Simulation summary

Within SevenNet-0 (machine-learned potential), cubic Cd2MnRh in Fm-3m, cubic (at 4.5 GPa) is found to have an atomic volume of 16.6 Å^3/atom.
Within PBEsol, orthorhombic O4TiW in Cmmm, orthorhombic ([100], [010] shear strain component = +1.12%) is found to have a DOS within ~0.2 eV of E_F of 0.583 states/eV per atom, an energy relative to the unstrained structure of 0.185 meV/atom and a τ of 0.502 GPa.
Within GW (G0W0 from LDA), CaTiO3 in R3m is found to have a calculated band gap of 4.13 eV. In the lab, CaTiO3 (Pnma) shows a band gap of 3.4 eV (n-type).
Within r²SCAN, LaYO3 in P3m1 is found to have a density of 6.119 g/cc, a mean nearest-neighbour distance of 2.346 Å, a unit-cell edge length a of 3.798 Å, a c-axis length of 17.97 Å and an average of the 4 shortest interatomic distances from the Y site of 2.260 Å.
Within PET-OMAD-S (machine-learned potential), chalcopyrite N2NaP in I-42d, tetragonal is found to have an atomic volume of 10.8 Å^3/atom. Experiment gives N2NaP (I-42d) a volume of 10.78 Å³/atom (diffraction).
Sc2BN3 in P63mc was studied in PBEsol, where its density equals 3.409 g/cc, its mean nearest-neighbour distance equals 1.816 Å, its unit-cell edge length a equals 3.272 Å, its c-axis length equals 15.00 Å and its average of the 4 shortest interatomic distances from the Sc site equals 2.037 Å.
Within PBE, hexagonal Bi3NiTb5 in P-62m, hexagonal is found to have a unit-cell edge length a of 9.341 Å and a c-axis length of 6.446 Å.
tetragonal MoO12W3 in I4mm, tetragonal (at 2 GPa) was studied in PBEsol, where its calculated smallest direct gap equals 0.352 eV.
hexagonal close-packed Ni was studied in PBEsol, where its unit-cell edge length a equals 2.446 Å, its c-axis length equals 4.014 Å, its density equals 9.370 g/cc, its mean nearest-neighbour distance equals 2.446 Å, its minimum first-shell distance around Ni equals 2.446 Å and its distance from nickel to the furthest atom in its first coordination sphere equals 2.454 Å. As measured, Ni (P63/mmc) has a = 2.495, c = 4.088 Å (α, hcp, 298 K). As measured, Ni (fcc, Fm-3m) has a density of 8.9 g/cm³ (298 K).
Within LAK, ilmenite-type GeMnO3 in R-3, rhombohedral (at 5 GPa) is found to have a hole effective mass (harmonic mean over directions) of 2.673 mₑ and a max. atomic spin moment m_s of 4.502 μB. As measured, GeMnO3 (R-3) at ambient pressure has an ordered moment of 4.6 μB (for Mn, 4.2 K, time-of-flight neutron powder diffraction).
Within PBE, AgSbO3 in C2/c is found to have an atomic volume of 17.5 Å^3/atom. Experiment gives AgSbO3 (Fd-3m) a volume of 13.44 Å³/atom (298 K, diffraction).
Within PBE, MnCoNi6 in P4/mmm is found to have a DOS within ~0.2 eV of E_F of 1.141 states/eV per atom, a spin polarization ratio near the Fermi energy of -60.29 % and a max. atomic spin moment m_s of 3.143 μB.
trigonal FeNiTe2 in P-3m1, trigonal was studied in PBEsol (remark: without LO-TO splitting), where its highest-frequency Γ mode without LO–TO splitting equals 229 cm^-1.
orthorhombic O6PbSrTi2 in Pmm2, orthorhombic (cell parameters taken from PbSrHf2O6) was studied in r²SCAN, where its hole effective mass (harmonic mean over directions) equals 1.205 mₑ.
monoclinic CoPdSi2 in P2_1/m, monoclinic (+2.25% uniaxial deformation along [100]) was studied in PBE, where its distance from silicon to the furthest atom in its first coordination sphere equals 2.597 Å and its average strain perpendicular to the loading direction equals -0.901 %.
4H-CSi (biaxial ε_∥ = +0.8%, (11-20) plane) was studied in PBEsol, where its hole effective mass (harmonic mean over directions) equals 0.688 mₑ, its energy relative to the unstrained structure equals 1.912 meV/atom and its mean biaxial stress (tension positive) equals 4.309 GPa. In the lab, unstrained CSi (4H, P63mc) shows a hole mass of 1 m_e (300 K).
Au4In7Bi in Amm2 (+0.8% biaxial strain in the (100) plane) was studied in PBE, where its calculated band gap equals 0.00 eV.
Within PET-OMAD-S (machine-learned potential), Ti2HgN2 in P4mm (at 5 GPa) is found to have an atomic volume of 15.1 Å^3/atom.
tetragonal As2LaPd2 in I4/mmm, tetragonal was studied in PET-OMat-S (machine-learned potential), where its formation energy from the elements equals -0.91 eV per atom.
monoclinic LaNb2O8Sc in C2, monoclinic was studied in LDA, where its formation energy from the elements equals -3.40 eV per atom.
cubic LaO6SbSrZn in F-43m, cubic was studied in PBE, where its formation energy from the elements equals -2.23 eV per atom.
rhombohedral CoNiSi4 in R-3m, rhombohedral was studied in PBEsol, where its formation energy from the elements equals -0.55 eV per atom.
cubic CdLiPtSn in F-43m, cubic was studied in PET-MAD-S 1.6 (machine-learned potential) (remark: without LO-TO splitting), where its highest-frequency Γ mode without LO–TO splitting equals 305 cm^-1.
orthorhombic IrO4W in Pmmm, orthorhombic was studied in MACE-MPA-0 (machine-learned potential) (remark: doubtful: it relaxed to a cell whose proportions differ from the given one's by over 8%), where its atomic volume equals 11.7 Å^3/atom.